Within PBE, hexagonal Cs5AgSe3 (No. 189) is found to have a me* of 0.31 m_e.
orthorhombic PbZrO3 (No. 38) was studied in WC, where its theoretical direct band gap equals 2.801 eV.
tetragonal Fe2PtNi2 (No. 107) was studied in PET-OMat-S (machine-learned potential), where its formation energy equals -0.09 eV atom⁻¹.
Within PBEsol, cubic Co3Fe (No. 221) is found to have a lowest zone-center optical phonon frequency (negative if imaginary) of 201.1 cm^-1.
Within PBE, orthorhombic HfZrCr3N5 (No. 44) is found to have a magnetic moment of 0.78 Bohr magnetons per atom.
Within GW (G0W0@PBE), tetragonal PbTiO3 is found to have a theoretical band gap Eg of 3.22 eV.
trigonal BaAlSiH (No. 156) (+1% isotropic strain within the (0001) plane) was studied in rSCAN, where its me* equals 0.28 m_e.
monoclinic Bi4Sb2Te9 (No. 12) (uniaxially strained by -3% along [010]) was studied in B3LYP, where its theoretical band gap Eg equals 0.67 eV.
tetragonal HfTi6N7 (No. 139) was studied in LDA, where its cell volume per atom equals 9.5 A^3/atom.
Within PET-MAD-S 1.6 (machine-learned potential), tetragonal BaCu2S2 (uniaxially strained by -1% along [100]) is found to have a cell volume per atom of 18.9 A^3/atom. Experimentally, unstrained BaCu2S2 (Pnma) has a volume of 19.51 Å³/atom (diffraction).
HgS (P63mc) (+2.25% biaxial strain in the (0001) plane) was studied in Stillinger-Weber (force field), where its strain energy equals 8.625 meV per atom and its average in-plane normal stress (+ tensile, − compressive) equals 2.401 GPa.
Within r2SCAN, tetragonal Pb2CdSeTe2 (No. 107) (+3% isotropic strain within the (001) plane) (remark: doubtful) is found to have a density of states N(E) averaged over approximately EF ± 0.2 eV of 0.028 states/eV per atom.
Within PBE, Zn2SeTe (P3m1) (-1.2% uniaxial strain along [0001]) is found to have a me* of 0.08 m_e.
hexagonal VNbC2 (No. 187) was studied in PBEsol, where its density of states N(E) averaged over approximately EF ± 0.2 eV equals 0.488 states/eV per atom, its average vF equals 4.356 10⁵ m/s, its isotropic shear modulus μ (Hill approximation) equals 147.6 GPa, its isotropic Young's modulus in the Voigt–Reuss–Hill (VRH) scheme equals 382.8 GPa, its C11 equals 549.7 GPa and its C12 equals 175.3 GPa.
Within r2SCAN, trigonal Nb2CN (No. 156) (remark: doubtful: it includes the strain energy of another functional's geometry) is found to have a relative energy taking the P-3m1 atomic ordering with 8% unlike-species pairs as zero of -14.64 meV per atom.
Within PBEsol, tetragonal VNbO4 (No. 113) (FM state) is found to have a density of states N(E) averaged over approximately EF ± 0.4 eV of 0.380 states/eV per atom, a DOS spin polarization near EF of 74.81 % and a maximum site-projected spin moment of 1.613 Bohr magnetons.
rhombohedral InGaO3 (No. 155) was studied in PBEsol, where its cell volume per atom equals 11.2 A^3/atom. When InGaO3 (P63/mmc) is measured, the volume is 11.42 Å³/atom (diffraction).
Within PBEsol, monoclinic In5Al2N7 (No. 5) ((001)-plane biaxial strain: +1.6%, cell clamped out of plane) is found to have a reciprocal of the direction-averaged inverse hole effective mass of 0.163 m_e, a strain energy of 7.139 meV per atom and an average in-plane normal stress (+ tensile, − compressive) of 5.215 GPa.
Within MACE-MPA-0 (machine-learned potential), monoclinic SrSc2ZrO6 (No. 14) is found to have an isotropic shear modulus μ (Hill approximation) of 39.30 GPa and an isotropic Young's modulus in the Voigt–Reuss–Hill (VRH) scheme of 102.7 GPa.
Within PBEsol, cubic perovskite CaHfO3 is found to have a me* of 0.49 m_e.
monoclinic Ta3WC4 (No. 12) (C2/m-type order, 46% pairs of dissimilar atoms) was studied in PBE, where its cell volume per atom equals 10.9 A^3/atom.
trigonal ordered Mg0.25Zn0.75O (No. 156) (-0.5% isotropic strain within the (0001) plane) was studied in rigid-ion Morse (force field), where its strain energy equals 0.330 meV per atom and its average in-plane normal stress (+ tensile, − compressive) equals -0.901 GPa.
Within PBE+U, EuHgCl4 (I41/a) is found to have a formation energy of -1.93 eV atom⁻¹.
Within HSE03, monoclinic ordered Si0.5Ge2.5N4 (No. 6) is found to have a theoretical band gap Eg of 3.79 eV.